Q: What does r2SCAN+U give for LiNiCoF6 in P42nm?
A: The net magnetization is 0.0 μB per atom.

Task: estimate the r2SCAN, from the optical spectrum result for Fe<sub>2</sub>TiGa in Fm-3m.
Answer: plasma frequency of the Drude term 4.17 eV

Task: estimate the vdW-DF-cx result for BaSe<sub>3</sub> in P-42<sub>1</sub>m.
Answer: volume per atom 27 A^3/atom
When it is measured, the volume is 28.15 Å³/atom (diffraction).

Task: estimate the HSE06 result for Mg<sub>2</sub>NbN<sub>3</sub> in P2<sub>1</sub>/c (temperature: 300, grain: 50).
Answer: lattice thermal conductivity along the most conductive direction at room temperature from the Boltzmann transport equation with HSE06 7.88 W/m·K, HSE06-BTE average κ<sub>lat</sub> at room temperature with no isotope scattering 7.33 W/m·K, HSE06-BTE ratio of four-phonon to total scattering for heat-conducting modes at room temperature 6.3 %, κ-weighted median phonon MFP (HSE06, BTE, 300 K) 50.5 nm, lattice contribution to the a-axis thermal conductivity at room temperature (HSE06 + BTE) 6.54 W/m·K and lattice thermal conductivity κ<sub>b</sub> at room temperature from HSE06 BTE calculations 7.88 W/m·K

Task: estimate the r²SCAN result for MnPtAl in P-62m.
Answer: maximum local magnetic moment 3.93 μ_B, μ<sub>0M</sub> 1.01 T, absolute value of the spin polarization at E<sub>F</sub> 38 % and energy change from FM to the most stable non-FM ordering 8 meV per magnetic atom

Task: estimate the r²SCAN result for a (110) slab of Na<sub>2</sub>ZrTeO<sub>6</sub> in P2<sub>1</sub>/c.
Answer: ionization potential (IP) 5.7 eV

Q: What does r²SCAN give for Hf<sub>2</sub>ZnN in Cmcm?
A: The spin polarization P of the electric current (P < 0 for minority spin) is 0.00 %, the smallest principal plasma frequency is 2.76 eV, the intraband plasma frequency maximised over crystal directions is 4.59 eV, the ρ<sub>0λ</sub> is 18.1 10⁻¹⁶ Ω m², the minimum ρλ over the transport axes is 10.1 10⁻¹⁶ Ω m² and the resistivity times electron mean free path along the axis where the product is largest is 32.9 10⁻¹⁶ Ω m².

Q: What does HSE06 give for TlBSe<sub>3</sub> in Cc?
A: The theoretical smallest valence-to-conduction band separation at the same k-point is 2.13 eV.

Task: estimate the r2SCAN+rVV10 result for BiGaS<sub>3</sub> in P2<sub>1</sub>/m.
Answer: volume per atom 26 A^3/atom

Q: What does HSE06 give for NaSb in P21/c?
A: The theoretical band gap is 0.9 eV.
As measured, it has a band gap of 0.8 eV (monoclinic, approximate).

Task: estimate the r²SCAN result for Sc<sub>6</sub>N<sub>5</sub> in C2/m.
Answer: density ρ 4.09 g/cm³, E<sub>hull</sub> (compound itself excluded from the hull) -18 meV per atom, cohesive energy 6.37 eV atom⁻¹ and total DOS at the Fermi energy 0.20 per eV per atom

Q: What does AMSET without the carriers' screening of phonons (r2SCAN's bands fitted to HSE06's, with spin-orbit coupling) give for ordered Sn<sub>0.875</sub>Ge<sub>0.125</sub>O<sub>2</sub> in Immm?
A: The fraction of electron scattering due to polar phonons in the pure crystal at 900 K is 98 %, the AMSET n-type PF_best/PF_worst at 900 K and the optimal doping for the best axis is 1.2, the AMSET-calculated best-axis power factor (PF) at 900 K, maximized over electron concentration is 3.1 μW/(cm K²), the electrical conductivity at an electron concentration of 10¹⁹ cm⁻³ and 900 K (AMSET) is 35 S/cm and the μ<sub>e</sub> (n = 10¹⁹ cm⁻³, 900 K, AMSET) is 22 cm2/V·s.

Task: estimate the r2SCAN+U, from the elastic constants result for monoclinic WO<sub>3</sub> in P2<sub>1</sub>/c.
Answer: polycrystalline longitudinal sound velocity 3.82 km s⁻¹, S-wave velocity V<sub>S</sub> of the polycrystalline aggregate 2.59 km s⁻¹ and Debye characteristic temperature from elastic data 351 K
In experiments on WO3 (phase not stated), the Debye temperature is 380 K (1 to 55 K, calorimetric, heat capacity).

Q: What does Boltzmann equation in r2SCAN give for Cs6BaCl8 in Fm-3m?
A: The r2SCAN average phonon linewidth-to-frequency ratio at room temperature is 10.7 %.

Q: What does r²SCAN give for ordered MgSn<sub>0.5</sub>Si<sub>0.5</sub>As<sub>2</sub> in I-4?
A: The density ρ is 4.04 g/cm³, the E<sub>hull</sub> (compound itself excluded from the hull) is 3 meV per atom and the cohesive energy is 3.26 eV atom⁻¹.

Q: What does r2SCAN+rVV10 give for a (112) slab of Ac<sub>3</sub>Zn<sub>2</sub>Si<sub>4</sub> in C2/m?
A: The work function φ is 3.4 eV.

Q: What does HSE06 give for Mg3ZnTe4 in I-42m?
A: The theoretical smallest valence-to-conduction band separation at the same k-point is 2.92 eV, the density ρ is 4.13 g/cm³ and the E<sub>hull</sub> (compound itself excluded from the hull) is 10 meV per atom.

Q: What does r2SCAN, for the best-conducting or the mean polarisation give for Mo9NiSi6 in I-42m (remark: above a zero of ε1 at 0.28 eV that is too damped to count)?
A: The lowest plasmon energy for the most conductive or the average polarisation is 22.74 eV.

Q: What does r2SCAN+rVV10 give for In4SbTe3 in Pm-3m?
A: The hyperbolic bandwidth is 0.00 eV, the C* is 9, the L* is 76, the a* (CIE 1976 L*a*b*) is 3, the CIE 1976 colour parameter b* is -9 and the minimum principal-axis plasma energy ħω_p,min is 6.16 eV.

Task: estimate the r2SCAN+rVV10 result for In<sub>4</sub>Se<sub>3</sub>S<sub>2</sub> in C2/m.
Answer: modulus of elasticity in shear 27 GPa and elastic modulus (E) 69 GPa

Q: What does r²SCAN give for Pd<sub>2</sub>Ga<sub>3</sub> in P-3m1 (spin polarization neglected)?
A: The volume per atom is 16 A^3/atom.

Task: estimate the Boltzmann equation in r2SCAN+U result for Ba<sub>3</sub>Fe<sub>2</sub>O<sub>5</sub> in Immm.
Answer: wave-like tunneling fraction of the lattice thermal conductivity at room temperature from the Boltzmann transport equation with r2SCAN+U 11.03 % and mean phonon Γ/ω at room temperature (r2SCAN+U BTE) 3.88 %

Task: estimate the r2SCAN+rVV10 result for pyrite-type MgSe<sub>2</sub>.
Answer: density ρ 4.53 g/cm³, E<sub>hull</sub> (compound itself excluded from the hull) -23 meV per atom and cohesive energy 3.40 eV atom⁻¹

Task: estimate the r²SCAN result for Zr<sub>5</sub>ZnSn<sub>3</sub> in P6<sub>3</sub>/mcm.
Answer: volume per atom 21 A^3/atom

Task: estimate the optB86b-vdW result for Ta3Te2 in I4/mmm.
Answer: net magnetization 0.0 μB per atom

Q: What does r²SCAN give for Li<sub>3</sub>Sc<sub>5</sub>O<sub>8</sub> in R-3m?
A: The volume per atom is 10 A^3/atom.

Task: estimate the anisotropic Eliashberg theory in r2SCAN result for Tb<sub>2</sub>Pt<sub>3</sub>Al<sub>5</sub> in Cmc2<sub>1</sub>.
Answer: anisotropic Migdal–Eliashberg critical temperature T<sub>c</sub> calculated with r²SCAN 1.1 K

Task: estimate the r2SCAN with independent particles and HSE06's gap, at 589 nm result for Mg<sub>2</sub>AuTaO<sub>6</sub> in P2<sub>1</sub>/m (gap: HSE06, wavelength: 589, thickness: 500).
Answer: refractive index at 589 nm (for photon energies below the direct gap) 2.31 and birefringence at 589 nm (if below the direct band gap) 0.285

Q: What does r²SCAN give for GaOsO4 in P21/c?
A: The net magnetization is 0.0 μB per atom.

Task: estimate the r2SCAN+rVV10 result for CsAsOF4 in P21/c.
Answer: modulus of elasticity in shear 11 GPa and elastic modulus (E) 29 GPa

Q: What does r²SCAN give for Ni<sub>2</sub>GaO<sub>4</sub> in Fd-3m?
A: The modulus of elasticity in shear is 53 GPa and the elastic modulus (E) is 148 GPa.

Task: estimate the r2SCAN+U result for MnGa<sub>2</sub>O<sub>4</sub> in Imma.
Answer: maximum local magnetic moment 4.17 μ_B, μ<sub>0M</sub> 0.00 T and energy change from FM to the most stable non-FM ordering -40 meV per magnetic atom
When MnGa2O4 (cubic, Fd-3m) is measured, the ordered moment is 3.6 μB (for Mn, 4.2 K).